Calculated properties

Calculations on C49 TiSi2 [Cmcm] with r2SCAN+D3(BJ) yield an E_f of -0.61 eV/atom. As measured, TiSi2 (Fddd) has a formation enthalpy of -171 kJ/mol, or -0.591 eV/atom (solute-solvent drop calorimetry).
With r2SCAN-L, we obtain for tetragonal ZrTi2Mg [P4mm, No. 99] an E_f of 0.03 eV/atom.
With WC, we obtain for tetragonal PtRu2 [I4/mmm, No. 139] an E_f of -0.01 eV/atom.
With r2SCAN+rVV10, we obtain for NaHSe [I4mm] an E_f of -0.64 eV/atom. In the lab, NaHSe (II, R-3m) shows a formation enthalpy of -116.3 kJ/mol, or -0.4018 eV/atom.
With DFT (PBEsol), we obtain for BaSbO3 [C2/m] an E_f of -2.10 eV/atom.
Calculations on monoclinic Be2Ge2BiSb3 [C2, No. 5] with DFT (r2SCAN) yield an E_f of 0.06 eV/atom.
Calculations on CeCuOS [P4/nmm] with MACE-MPA-0 (machine-learned potential) yield an E_f of -2.03 eV/atom.
Calculations on Ge2SnS2Se4 [P3m1] with r2SCAN+D3(BJ) yield an E_f of -0.29 eV/atom.
With hybrid DFT (HSE06), we obtain for triclinic SnCoCl4F2 [P-1, No. 2] (remark: doubtful: it includes the strain energy of another functional's geometry) an E_f of -1.49 eV/atom.
Calculations on tetragonal ordered Rb1.5K0.5Po [P-4m2, No. 115] with DFT (PBEsol) yield an E_f of -0.86 eV/atom.
With DFT-LDA, we obtain for HfNi6Sn [P4/mmm] an E_f of -0.42 eV/atom.
With DFT (r2SCAN), we obtain for tetragonal Ga2In5As7 [I-4m2, No. 119] an E_f of -0.39 eV/atom.
With SOGGA, we obtain for trigonal TiV2S5Te [P3m1, No. 156] (remark: doubtful: it includes the strain energy of another functional's geometry) an E_f of -0.90 eV/atom.
With DFT (r2SCAN), we obtain for trigonal AgLaK2I6 [P-3m1, No. 164] an E_f of -1.53 eV/atom.
With DFT (r2SCAN), we obtain for tetragonal ordered BaEuIn0.5Ga1.5Al2 [I4mm, No. 107] an E_f of -0.46 eV/atom.
With hybrid DFT (HSE06), we obtain for monoclinic HgLi2SiSSe3 [Cm, No. 8] an E_f of -0.87 eV/atom.
Calculations on monoclinic Ga2AuCu3Ca4 [Cm, No. 8] with DFT (PBEsol) yield an E_f of -0.39 eV/atom.
With DFT-LDA, we obtain for rhombohedral W2O3 [R-3c, No. 167] (remark: doubtful: it includes the strain energy of another functional's geometry) an E_f of -1.97 eV/atom.
With DFT (r2SCAN), we obtain for Hf3SiO8 [I-42m] (remark: doubtful: two programs disagree under PBEsol) an E_f of -3.57 eV/atom.
Calculations on monoclinic SnCdNa2Se2S2 [C2, No. 5] with DFT (PBEsol) yield an E_f of -0.74 eV/atom.
Calculations on trigonal C7Ge4Si [P3m1, No. 156] with DFT (r2SCAN) yield an E_f of 0.80 eV/atom.
Calculations on tetragonal ordered Ca3Mg0.5Cd1.5Al [I4mm, No. 107] with optB86b-vdW (remark: doubtful: it includes the strain energy of another functional's geometry) yield an E_f of -0.30 eV/atom.
With PET-OMat-S (machine-learned potential), we obtain for tetragonal SnInAgS4 [I-4, No. 82] an E_f of -0.40 eV/atom.
Calculations on monoclinic Rb2TeSOF4 [Cm, No. 8] with r2SCAN+D4 yield an E_f of -2.03 eV/atom.